DFT results

Q: What does WC give for CoAgCu$_{2}$Al$_{6}$ (P3m1, No. 156)?
A: The electronic density of states near the Fermi level (within about 0.2 eV) is 0.200 states/eV per atom.

Task: estimate the GGA-PBE result for InGa$_{2}$N$_{3}$ (P3m1, No. 156).
Answer: theoretical band gap 0.3 eV

In experiments on unstrained SnSe (alpha-SnSe, GeS type, orthorhombic Pnma), the bulk modulus is 31.1 GPa (synchrotron powder XRD in DAC).
Q: What does SevenNet-l3i5 (machine-learned potential) give for SnSe (Fm-3m, No. 225) (at the lattice parameters of PbSe)?
A: The bulk modulus B is 33 GPa.

Task: estimate the GGA-PBEsol result for Mg$_{2}$GeSiN$_{4}$ (P2$_{1}$, No. 4) ((010) plane strained biaxially by +0.5%).
Answer: theoretical band gap 3.3 eV

Q: What does GGA-PBEsol give for Sr5Bi3 (P63/mcm) (+2.25% uniaxial strain along [1-100])?
A: The theoretical band gap is 0.0 eV.

Task: estimate the GGA-PBEsol result for SnSi$_{3}$O$_{8}$ (P3m1, No. 156).
Answer: theoretical band gap 3.2 eV

Task: estimate the r²SCAN result for a sheet of HfSeTe.
Answer: ionisation energy 5.0 eV

As measured, Fe (fcc, Fm-3m) has a saturation moment per atom of 2.5 μB (film, metastable fcc, epitaxial, high-spin, lattice constant 3.65 A).
Task: estimate the TPSS result for austenite (Fe) (remark: not the ground state).
Answer: net magnetic moment μ 2.5 μB per atom

Q: What does r²SCAN+rVV10 give for PbTiO$_{2}$S (P4/mmm, No. 123)?
A: The theoretical minimum direct band gap is 0.442 eV.

When unstrained SiC (phase not stated) is measured, the electron mass is 0.6 m_e (mean value).
Task: estimate the GGA-PBEsol result for 21R-SiC (under uniaxial strain of +4.5% in the [1-100] direction, other dimensions fixed).
Answer: m$_{e}$* 0.40 m_e

Task: estimate the r²SCAN result for Ca2H3PO6 (P-62m) (+1.2% uniaxial strain along [0001]).
Answer: m$_{e}$* 0.59 m_e

Task: estimate the MACE-MPA-0 (machine-learned potential) result for Co$_{3}$Ni$_{3}$Cd$_{2}$C$_{2}$ (Pmmm, No. 47).
Answer: cell volume per atom 11 Å^3/atom

Experiment gives InAs (F-43m) a Poisson's ratio of 0.282 (isotropic average of measured elastic constants), a longitudinal speed of sound of 4.35 km/s and a transverse speed of sound of 2.35 km/s. Experiment gives InAs (sphalerite, F-43m) a microindentation hardness of 330 kgf/mm² and a Debye temperature of 249 K (0 K).
Task: estimate the GGA-PBE result for wurtzite InAs (P6$_{3}$mc, No. 186) (remark: doubtful).
Answer: elastic stiffness coefficient c$_{44}$ 20.26 GPa, polycrystalline Poisson's ratio ν (Hill average) 0.289, hardness (Vickers, empirical estimate) 3.591 GPa, polycrystalline longitudinal sound velocity 3.882 km/s, speed of sound (shear waves, polycrystal) 2.115 km/s and θ$_{D}$ from the mean sound velocity 227.0 K

Task: estimate the r²SCAN+D3(BJ) result for Se$_{5}$S (P1, No. 1) (-1% [001] uniaxial strain).
Answer: average transverse strain 0.363 %

Task: estimate the PET-OMat-S (machine-learned potential) result for Ru3Cu (Pmm2).
Answer: cell volume per atom 13 Å^3/atom

Q: What does MACE-MPA-0+D3(BJ) (machine-learned potential) give for CuSbPI (P3m1, No. 156) (remark: without LO-TO splitting)?
A: The top zone-centre optical mode is 218 cm-1.

Q: What does GGA-PBEsol give for elpasolite Cs$_{2}$AgSbCl$_{6}$ (remark: doubtful: it includes the strain energy of another functional's geometry)?
A: The formation energy from the elements is -1.3 eV/atom.

Task: estimate the HSE06@PBE result for NaAg$_{2}$SbS$_{4}$ (I-42m, No. 121) (at p = 4 GPa).
Answer: theoretical minimum direct band gap 1.728 eV

Task: estimate the GGA-PBEsol result for Ag2MnGeSe4 (I-42m) (on the lattice of Ag2MnGeTe4).
Answer: net magnetic moment μ 0.6 μB per atom

In the lab, Sr2TiO4 (I4/mmm) shows a band gap of 3.33 eV (Ruddlesden-Popper n=1 layered perovskite, tetragonal, powder, UV-Vis diffuse reflectance).
Task: estimate the HSE06 result for Ruddlesden-Popper Sr$_{2}$TiO$_{4}$.
Answer: theoretical band gap 3.4 eV

Q: What does GGA-PBE give for Ag$_{3}$Zn$_{2}$ (R-3m, No. 166)?
A: The cell volume per atom is 17 Å^3/atom.

Task: estimate the MACE-MPA-0 (machine-learned potential) result for TiCr$_{3}$Al$_{2}$C$_{2}$ (P3m1, No. 156) (+2% [11-20] uniaxial strain).
Answer: cell volume per atom 12 Å^3/atom

Q: What does r²SCAN give for ZrTiSn$_{2}$S$_{8}$ (C2/m, No. 12) ((001) plane strained biaxially by -1.2%)?
A: The cell volume per atom is 23 Å^3/atom.

Task: estimate the r²SCAN+D3(BJ) result for ZrSnSSe$_{3}$ (P3m1, No. 156) ((0001) plane strained biaxially by -1.2%).
Answer: cell volume per atom 25 Å^3/atom